{"compound": "C1 Cd1 F1 O3 Rb1", "space_group": "P-6c2", "system": "Na_Rb, 1 of 6 replaced", "method": "r2SCAN", "unit cell dimension a [Å]": 5.192, "lattice constant c [Å]": 9.011, "⟨dNN⟩ (dopant site, 9-fold coordination) [Å]": 2.856, "relative change in volume per atom [%]": -2.241}
{"compound": "Cr2O3", "system": "(010) film, about 8 Å thick", "method": "PBEsol", "remark": "not the ground state", "unit cell dimension a [Å]": 2.895, "unit-cell edge length b [Å]": 9.079, "average nearest-neighbor distance ⟨dNN⟩ [Å]": 1.935, "distance between the outermost atomic planes [Å]": 6.189}
{"compound": "ordered Hf₀.₅Zr₀.₅Ge", "space_group": "Pmc2₁", "system": "As_Ge (next to 2 Ge, 4 Hf and 3 Zr), 1 of 16 replaced", "method": "r2SCAN", "unit cell dimension a [Å]": 3.940, "unit-cell edge length b [Å]": 5.362, "lattice constant c [Å]": 7.015, "⟨dNN⟩ (dopant site, 9-fold coordination) [Å]": 2.798, "relative change in volume per atom [%]": 0.273}
{"compound": "Ba1 Cu1 Te3 Y1", "space_group": "Cmcm", "method": "r2SCAN", "unit cell dimension a [Å]": 4.436, "unit-cell edge length b [Å]": 14.95, "lattice constant c [Å]": 11.43, "experiment": "a = 4.401, b = 14.706, c = 11.287 Å (diffraction, on the paper's own axes)"}
{"compound": "Ag1 Ba1 Ge1 Mg2", "space_group": "I4mm", "system": "Sn_Ge, 1 of 5 replaced", "method": "r2SCAN", "unit cell dimension a [Å]": 4.612, "lattice constant c [Å]": 12.22, "⟨dNN⟩ (dopant site, 5-fold coordination) [Å]": 2.890, "relative change in volume per atom [%]": 1.937}
{"compound": "indium monosulfide (InS)", "space_group": "Pnnm", "system": "Ti_In, x_Ti = 6.25%", "method": "r2SCAN", "unit cell dimension a [Å]": 4.030, "unit-cell edge length b [Å]": 11.32, "lattice constant c [Å]": 3.996, "⟨dNN⟩ (dopant site, 4-fold coordination) [Å]": 2.436, "relative change in volume per atom [%]": -8.303}
{"compound": "Ag7 Au2 Sn3", "space_group": "Amm2", "system": "Hg_Au, 1 of 6 replaced", "method": "PBEsol", "unit cell dimension a [Å]": 9.425, "⟨dNN⟩ (dopant site, 12-fold coordination) [Å]": 3.062, "relative change in volume per atom [%]": 1.074}
{"compound": "As1 La4 S2 Sn1", "space_group": "P2/m", "method": "r2SCAN", "unit cell dimension a [Å]": 7.497, "unit-cell edge length b [Å]": 4.378, "lattice constant c [Å]": 7.589}
{"compound": "Sc4CSn2", "space_group": "I4/mmm", "system": "N substituting for C, 1 in 5", "method": "r2SCAN", "unit cell dimension a [Å]": 4.440, "lattice constant c [Å]": 14.92, "⟨dNN⟩ (dopant site, 6-fold coordination) [Å]": 2.239, "relative change in volume per atom [%]": -0.702}
{"compound": "Fr4RbBr5", "space_group": "Immm", "method": "HSE06", "unit cell dimension a [Å]": 5.216, "unit-cell edge length b [Å]": 7.420, "lattice constant c [Å]": 26.20, "D_calc [g/cm^3]": 4.510, "average nearest-neighbor distance ⟨dNN⟩ [Å]": 3.655, "shortest interatomic distance [Å]": 3.552}
{"compound": "Hf3 O8 Sn1", "space_group": "P-43m", "method": "r2SCAN", "remark": "doubtful: two programs disagree under PBEsol", "unit cell dimension a [Å]": 5.081}
{"compound": "Fe1 Nb3 Zr2", "space_group": "R-3m", "system": "Ta_Nb, 1 of 12 replaced", "method": "PBEsol", "unit cell dimension a [Å]": 5.521, "lattice constant c [Å]": 12.31, "⟨dNN⟩ (dopant site, 12-fold coordination) [Å]": 2.907, "relative change in volume per atom [%]": 0.047}